Crystal	Space group	System	Method	Result	lab value
trigonal La₂AuCuGe₂	P3m1	-	PBEsol	incompressibility 85 GPa	-
monoclinic Ba₂Mg₂TeSe₃	Pm	-	r2SCAN	highest Gamma-point phonon wavenumber of the calculated cell 250.6 cm⁻¹; enthalpy of mixing ΔH_mix from the R3m end members BaMgTe₂ and BaMgSe₂ 9.704 meV per atom	-
ErHAt2	P63/mmc	-	rVV10	ρ 8.562 g/cm^3; average nearest-neighbour interatomic distance 2.799 Å; lattice parameter along the a axis 4.050 Å; lattice parameter c 16.06 Å; average distance from the Er site to its 3 nearest neighbors 2.339 Å	-
B4 zinc oxide	-	+2.4% biaxial strain in (101̄0), no Poisson relaxation	LDA	lowest ω_opt(Γ) (< 0 if imaginary) 93.49 cm⁻¹	-
trigonal Pb₂HgZn₃O₆	P3m1	-	r2SCAN	mean atomic volume 15.3 Å³ per atom	-
rhombohedral ordered CdSe₀.₂Te₀.₈	R3m	-	r²SCAN0	calculated energy band gap 2.12 eV	CdSe0.2Te0.8 (alloy, F-43m): band gap 1.43 eV (photoluminescence)
orthorhombic AgAuCuSbTe₄	P222	-	PET-MAD-S 1.6 (machine-learned potential)	mean atomic volume 27.5 Å³ per atom	-
monoclinic Sr₄CdPbP₂As₂	Pm	-	r2SCAN	mean atomic volume 30.3 Å³ per atom	-